Computed values

Experiment gives LaTe (Fm-3m) a formation enthalpy of -279.2 kJ/mol (298 K, Knudsen effusion mass spectrometry). Within r²SCAN+rVV10, B1 lanthanum monotelluride is found to have an E_form of -1.84 eV/atom. Within r2SCAN, Ca7Ge3N2 (Cmmm, No. 65) is found to have an E_form of -0.86 eV/atom. Within r2SCAN, Sc3NbPd12 intermetallic (P4/mmm, No. 123) is found to have an E_form of -0.78 eV/atom. lanthanum nickel oxide (La2Ni2O5) (C2/c, No. 15) was studied in r²SCAN+U, where its E_form equals -2.55 eV/atom. Measurements on SmAlO3 (Pnma) find a formation enthalpy of -1790 kJ/mol (perovskite, 298 K). samarium orthoaluminate perovskite was studied in HSE06, where its E_form equals -3.43 eV/atom. Within r2SCAN, cobalt tin fluoride (CoSnF6) (R-3, No. 148) is found to have an E_form of -2.55 eV/atom. Zn4B6O12Se (I-43m, No. 217) was studied in r2SCAN, where its E_form equals -2.24 eV/atom. Within r²SCAN+rVV10, elemental bismuth (Im-3m, No. 229) is found to have an E_form of 0.19 eV/atom. Within r2SCAN, LaPdSn intermetallic (P-62m, No. 189) is found to have an E_form of -0.99 eV/atom. ScRuZn2 intermetallic (I4/mmm, No. 139) was studied in r2SCAN, where its E_form equals -0.44 eV/atom. As measured, BaZrO3 (Pm-3m) has a formation enthalpy of -1780 kJ/mol, or -3.689 eV/atom (298 K, Barin's thermochemical tables). Within r2SCAN, cubic BZO is found to have an E_form of -3.60 eV/atom. V2GaN (P63/mmc) was studied in r2SCAN, where its E_form equals -0.86 eV/atom. TaAs2 (C2/m) was studied in r2SCAN, where its E_form equals -0.54 eV/atom. lithium bichromate (C2/c, No. 15) was studied in r2SCAN, where its E_form equals -1.98 eV/atom. Within r²SCANh, potassium terbium zinc telluride (KTbZnTe3) (Cmcm, No. 63) is found to have an E_form of -1.34 eV/atom. Within r²SCAN+rVV10, La3NiAu3 intermetallic (Imm2, No. 44) is found to have an E_form of -0.73 eV/atom.